Computed values

According to r²SCAN+D4, monoclinic Cs2 Hg3 I8 (space group #8) has a cell length a of 7.437 Å, a b-axis length of 22.110 Å, a c lattice constant of 7.789 Å and a crystallographic angle β of 109.92 degrees.
According to AM05, hcp holmium (space group #194) (remark: 4f moments left out) has a m_spin(Ho) of 0.00 Bohr magnetons. In the lab, it shows an ordered moment of 9.5 μB (hexagonal, for Ho, neutron diffraction).
According to optB88-vdW, cubic Ga4 Mn1 (space group #229) has a ΔEf of -0.18 eV per atom.
According to LAK, La5Si3 (space group I4/mcm) has a magnetization M of 0.11 Bohr magnetons per atom.
According to revPBE+D3, tetragonal tetraberyllium boride (Be4B) (space group #129) has a bulk modulus B0 of 155 GPa. As measured, it has a bulk modulus of 132 GPa (ceramic, contains BeO and BeB2 impurities and some porosity).
At the vdW-DF2 level, La5Ge3 (space group P63/mcm) shows an average volume per atom of 33.0 Å3/atom.
At the rVV10 level, magnetite (ferroferric oxide) (remark: without LO-TO splitting) shows a highest Γ-point phonon frequency of 599 1/cm. Measurements on it find a highest zone-centre phonon of 664.9 cm⁻¹ (magnetite, A1g Raman mode, Lorentzian fit, Raman spectroscopy).
According to r²SCAN, orthorhombic gadolinium orthoferrite has a m_spin(Gd) of 6.86 Bohr magnetons.
According to r²SCAN, hexagonal tetraphosphorus decaoxide (space group #161) has an E_coh of 5.05 eV per atom. As measured, it has a cohesive energy of 4.9512 eV per atom (hexagonal, 0 K).
At the r²SCAN+D3 level, rock-salt lead(II) telluride (space group #225) shows a static dielectric constant of 320.0. When it is measured, the static permittivity is 428 (298 K).
According to SCAN, PrB6 (space group Pm-3m) has a cell length a of 4.130 Å. Experimentally, it has a = 4.131 Å (CaB6 type).
At the AM05 level, tetragonal sodium thioantimonate (space group #114) shows an average volume per atom of 23.6 Å3/atom. Measurements on it find a volume of 23.39 Å³/atom (diffraction).
At the HSE06+D3 level, orthorhombic Cs2 Ge3 Te8 Zn1 (space group #19) shows an average volume per atom of 33.9 Å3/atom. When it is measured, the volume is 35.86 Å³/atom (293 K, diffraction).
At the MS2 level, CrB-type HfPt shows a cell length a of 3.335 Å, a b-axis length of 10.223 Å and a c lattice constant of 4.263 Å.
According to GGA-PBEsol, monoclinic lithium carbonate has a cell length a of 8.325 Å, a b-axis length of 4.983 Å, a c lattice constant of 6.170 Å and a crystallographic angle β of 114.12 degrees. In the lab, it shows a = 8.345, b = 4.975, c = 6.16 Å (4 K, neutron powder diffraction, on the paper's own axes).
At the SCAN level, rock-salt LaTe (space group Fm-3m) shows a cell length a of 6.481 Å. Experimentally, it has a = 6.41 Å (rock-salt).
According to HSE06 with spin-orbit coupling, orthorhombic Ba2 Ga1 Te5 Y1 (space group #36) (at the r2SCAN+rVV10 geometry) has a calculated smallest direct gap of 0.82 eV. As measured, Ba2 Ga1 Te5 Y1 (Cmc21) has a band gap of 1.08 eV (powder, diffuse reflectance).
According to PBE+D3, monoclinic gallium(III) chloride (GaCl3) (space group #12) has an average volume per atom of 29.6 Å3/atom. As measured, it has a volume of 29.31 Å³/atom (diffraction).
At the GGA-PBEsol level, KPb2Cl5 (space group P21/c) (remark: it relaxed far from the starting structure) shows a ΔEf of -1.42 eV per atom.
At the r²SCAN level, cubic Mn1 Pd2 Sn1 (space group #225) shows a cell length a of 6.390 Å. When it is measured, a = 6.38 Å (L21, 298 K).
According to SCAN, La2MgTiO6 (space group P21/c) has a calculated band gap of 3.72 eV.
According to r²SCAN, KNb3O8 (space group Cmcm) has a ΔEf of -2.86 eV per atom.
At the rVV10 level, D023 hafnium trialuminide shows a ΔEf of -0.39 eV per atom. In the lab, it shows a formation enthalpy of -148 kJ/mol (give or take 0.021, at 300 K, by direct drop calorimetry).
At the vdW-DF3-opt2 level, monoclinic Ge1 In2 Na2 Se6 (space group #9) shows a ΔEf of -0.65 eV per atom.
According to HSEsol, cubic yttrium hexaboride (YB6) (space group #221) has a cell length a of 4.066 Å. When it is measured, a = 4.102 Å (CaB6 type, polycrystal, prepared by borothermal method).
At the PBE+U level, hashemite (barium chromate) shows an average volume per atom of 16.0 Å3/atom. As measured, it has a volume of 15.38 Å³/atom (diffraction).
According to LAK, Pb7O4(BO3)Br3 (space group C2/c) (on the r2SCAN structure) has a calculated smallest direct gap of 2.43 eV.
At the revPBE level, orthorhombic palladium diselenide (remark: it relaxed far from the starting structure) shows a cell length a of 5.791 Å, a b-axis length of 5.956 Å and a c lattice constant of 13.981 Å. As measured, it has a = 5.741, b = 5.866, c = 7.691 Å (powder, on the paper's own axes).
According to rev-vdW-DF2, Rh2Si (space group Pnma) has a m_spin(Rh) of 0.00 Bohr magnetons.
According to r²SCANh, inverse spinel magnesium indium sulfide (space group #74) has a cell length a of 7.645 Å, a b-axis length of 7.560 Å and a c lattice constant of 10.702 Å.
At the PBE+U level, hexagonal cesium manganese tribromide (CsMnBr3) (space group #194) shows a calculated smallest direct gap of 3.68 eV.
According to MS2, orthorhombic Br1 Cu1 Se3 (space group #53) has an average volume per atom of 26.1 Å3/atom. Measurements on it find a volume of 24.80 Å³/atom (diffraction).